MACE-MPA-0 (machine-learned potential) gives HfRuFe4 (F-43m) a ΔE$_{f}$ of -0.2 eV atom⁻¹.

DFT (r2SCAN) gives Rb4RuO4 (C2/m) a calculated bandgap energy of 0.6 eV.

hybrid DFT (HSE06) gives ZrRhPdPt (Pmmm) a bulk elastic modulus of 221 GPa.

DFT (PBEsol) gives SrPtGa (P6$_{3}$/mmc) a bulk elastic modulus of 68 GPa.

DFT (PBEsol) predicts that Pt$_{4}$Rh$_{6}$LiAu (I4/mmm) has a bulk elastic modulus of 236 GPa.

DFT (r2SCAN) predicts that Li2O (P42/mnm) (+3% biaxial strain in the (001) plane) has a strain-induced change in total energy of 6.743 meV/atom and a direction-averaged in-plane stress σ$_{ip}$ (positive for tension) of 4.094 GPa.

DFT (LDA) gives BaSrMgMoO6 (F-43m) a mean atomic volume of 12 Å³ per atom.

SCAN predicts that NaAg$_{4}$Br$_{5}$ (I4/mmm) (biaxial ε$_{∥}$ = -1.6%, (001) plane) has a calculated bandgap energy of 1.2 eV.

PET-OMAD-S (machine-learned potential) gives ordered Zn$_{0.5}$Hg$_{0.5}$S (Pmn2$_{1}$) (biaxial ε$_{∥}$ = -0.75%, (001) plane) a strain-induced change in total energy of 0.538 meV/atom and a direction-averaged in-plane stress σ$_{ip}$ (positive for tension) of -0.517 GPa.

hybrid DFT (HSE06) predicts that Mg$_{6}$S$_{5}$Se (C2/m) has a calculated bandgap energy of 3.5 eV.

DFT (r2SCAN) predicts that WHfVO$_{6}$ (P312) (remark: not the ground state) has a total magnetic moment per atom of 0.3 μ_B/atom.

hybrid DFT (HSE06) gives MgIrGa (I4mm) (biaxial ε$_{∥}$ = -1%, (001) plane) a density of states N(E) averaged over approximately E$_{F}$ ± 0.2 eV of 0.192 states/eV per atom, a Fermi velocity averaged over the Fermi surface of 3.082 10⁵ m/s, a strain-induced change in total energy of 2.315 meV/atom and a direction-averaged in-plane stress σ$_{ip}$ (positive for tension) of -2.522 GPa.

DFT (r2SCAN) gives InAl$_{4}$As$_{4}$Sb (R3m) a ΔE$_{f}$ of -0.5 eV atom⁻¹.

PET-OMat-S (machine-learned potential) gives Mo$_{2}$Ni (I4/mcm) a C$_{44}$ of 86.51 GPa, a Poisson's ratio (Hill) of 0.357, a longitudinal wave velocity of the polycrystalline aggregate of 5.752 km/s, a transverse elastic wave velocity in the polycrystal of 2.714 km/s and an elastic-constant Debye temperature T$_{D}$ of 376.1 K.

DFT (LDA) gives SrZnO$_{2}$ (Pnma) (under an applied pressure of 8 GPa) a mean atomic volume of 12 Å³ per atom. Experiment gives SrZnO2 (Pnma) at ambient pressure a volume of 13.90 Å³/atom (diffraction).

MS1 gives Ag2SiS3 (Cmc21) a reciprocal of the direction-averaged inverse hole effective mass of 1.127 mₑ.

hybrid DFT (HSE06) gives Si3C (P3m1) (at 3 GPa) a density of states N(E) averaged over approximately E$_{F}$ ± 0.4 eV of 0.132 states/eV per atom.

ωB97X predicts that NBrCl (P-1) (+2.4% (100) biaxial strain, out-of-plane dimension fixed) has a calculated bandgap energy of 8.1 eV.

DFT (PBEsol) gives Ag$_{2}$Cu$_{3}$ (C2/m) (remark: without LO-TO splitting) a highest phonon wavenumber at q = 0 (without LO–TO splitting) of 207 1/cm.

optPBE-vdW predicts that HgTe (P42/mnm) (+1% biaxial strain in the (001) plane) has a lowest optical-branch frequency at the BZ center (negative for an imaginary mode) of -26.46 1/cm.

HISS+SOC gives KTlSeS (Ima2) a calculated bandgap energy of 2.4 eV.

DFT (PBEsol) predicts that ordered ZnS$_{0.25}$Te$_{0.75}$ (I-42m) has a reciprocal of the direction-averaged inverse hole effective mass of 0.219 mₑ, a Voigt–Reuss–Hill shear modulus of 26.23 GPa, a Young's modulus (Voigt–Reuss–Hill average) of 68.06 GPa, a C$_{11}$ of 78.67 GPa, a C$_{12}$ of 44.52 GPa and a C$_{13}$ of 44.82 GPa.

SOGGA11 predicts that Ba4Mg2PtAuSn4 (Imm2) has a density of states N(E) averaged over approximately E$_{F}$ ± 0.4 eV of 0.648 states/eV per atom.

DFT (PBEsol) gives HfTaRh$_{6}$ (P4/mmm) (remark: without LO-TO splitting) a highest phonon wavenumber at q = 0 (without LO–TO splitting) of 234 1/cm.

hybrid DFT (HSE06) gives K$_{2}$Li$_{2}$SeTe (P4mm) a calculated bandgap energy of 3.2 eV.

B3LYP+SOC gives stannite Cu2CdSiTe4 (I-42m) (+0.5% biaxial strain in the (001) plane) (remark: without LO-TO splitting) a highest phonon wavenumber at q = 0 (without LO–TO splitting) of 338 1/cm.

DFT (r2SCAN) gives TaIr$_{2}$In (I4/mmm) a ΔE$_{f}$ of -0.5 eV atom⁻¹.

DFT (LDA) predicts that GaS (R-3m) (+2.25% shear deformation between [11-20] and [0001]) has a strain-induced change in total energy of 0.408 meV/atom and a shear stress of 0.268 GPa.

DFT (PBEsol) predicts that CdHgZn$_{2}$Se$_{4}$ (Cm) has a reciprocal of the direction-averaged inverse hole effective mass of 0.119 mₑ, a Voigt–Reuss–Hill shear modulus of 19.61 GPa, a Young's modulus (Voigt–Reuss–Hill average) of 52.76 GPa, a maximum zone-centre vibrational frequency of the computational cell of 209.9 1/cm, a Poisson's ratio (Hill) of 0.345 and a longitudinal wave velocity of the polycrystalline aggregate of 3.646 km/s.

DFT (r2SCAN) predicts that Ti2ZnGa3 (R-3m) has a mean atomic volume of 15 Å³ per atom.

rVV10 predicts that InAsS$_{3}$ (Cmc2$_{1}$) has a ΔE$_{f}$ of -0.4 eV atom⁻¹.

SCAN+rVV10 predicts that Au2HgSiS3Te (Cm) (+0.75% biaxial strain in the (001) plane) has a strain-induced change in total energy of 0.364 meV/atom and a direction-averaged in-plane stress σ$_{ip}$ (positive for tension) of 0.231 GPa.